Calculated properties

## PdSeS [#14]
PET-MAD-S 1.6 (machine-learned potential) results
remark: doubtful: it relaxed to a cell whose proportions differ from the given one's by over 8%
formation energy from the elements: -0.34 eV atom⁻¹

## Ta<sub>2</sub>ScLaO<sub>8</sub> [#8], neutral O vacancy (site 6 of 8), 24 atoms/cell
GGA-PBE results
mean outward displacement of first-shell atoms from the defect site: -0.007 Å
maximum host-atom displacement: 0.241 Å

## Ga<sub>4</sub>YTb [#191], neutral Y on the Tb site, 24 atoms/cell
r²SCAN results
total spin moment m<sub>s</sub> of the cell: 18.24 μB
maximum site-projected spin moment: 6.030 μB

## ordered Mg<sub>0.5</sub>Cd<sub>0.5</sub>Te [#160], +0.75% biaxial strain in the (0001) plane ({111} of the parent cubic lattice)
mBJ results
calculated largest spacing between adjacent energy levels near the Fermi level: 2.292 eV
calculated E<sub>LUMO</sub> − E<sub>HOMO</sub>: 2.292 eV

## BiBe<sub>2</sub>I [#156], (11-20)-oriented surface, film thickness 8.2 Å
r²SCAN results
remark: doubtful: the cells may differ in a second way, such as a distortion that only some of them made, so their differences needn't come from the stated change
electron affinity: 3.60 eV

## Heusler TiCo2Mn [Fm-3m], (110) surface, 8.3 Å film
r²SCAN results
remark: doubtful: it includes the strain energy of another functional's geometry
surface energy γ: 2.57 J/m^2

## Heusler Co<sub>2</sub>MnSi [#225], (110)-oriented surface, film thickness 5.9 Å
GGA-PBEsol results
net magnetic moment μ: 1.04 Bohr magnetons per atom

## ordered W<sub>0.5</sub>Mo<sub>0.5</sub>Al<sub>5</sub> [#149], neutral Al vacancy (site 2 of 5), 36 atoms/cell
r²SCAN results
density of states within about 0.4 eV of the Fermi energy: 0.262 states/eV per atom

## GaAl2N3 [Pm], In substituting for Ga (site 1 of 2), 1 in 4
HSE06@PBE results
calculated largest spacing between adjacent energy levels near the Fermi level: 3.780 eV
calculated E<sub>LUMO</sub> − E<sub>HOMO</sub>: 3.780 eV
measured: GaAl2N3 (alloy, P63mc): band gap 4.87 eV (film, optical transmittance and reflectance)

## ordered Zr<sub>0.5</sub>Ti<sub>0.5</sub>Si [#26], (010)-oriented surface, film thickness 15.4 Å
r²SCAN results
workfunction: 3.76 eV

## Au2SnTe3 [Imm2], (100) surface, 6.8 Å film
GGA-PBEsol results
density of states within about 0.2 eV of the Fermi energy: 0.331 states/eV per atom

## RhAl3 [P-6m2], (11-20) surface, 4.4 Å film
MACE-MPA-0 (machine-learned potential) results
surface energy γ: 1.35 J/m^2

## Be<sub>2</sub>CaGe<sub>2</sub> [#129], (100)-oriented surface, film thickness 7.9 Å
WC results
remark: doubtful
density of states within about 0.2 eV of the Fermi energy: 0.270 states/eV per atom

## cubic Sr3AsBr3 [Pm-3m]
WC results
hole effective mass m<sub>h</sub>* harmonically averaged over directions: 0.355 m_e

## NiRuSi<sub>2</sub> [#31], (010)-oriented surface, film thickness 10.9 Å
r²SCAN results
calculated energy band gap: 0.00 eV

## CaAsTe<sub>3</sub> [#148], 2D slab, 2-layer
PBE+D3(BJ) results
calculated energy band gap: 0.81 eV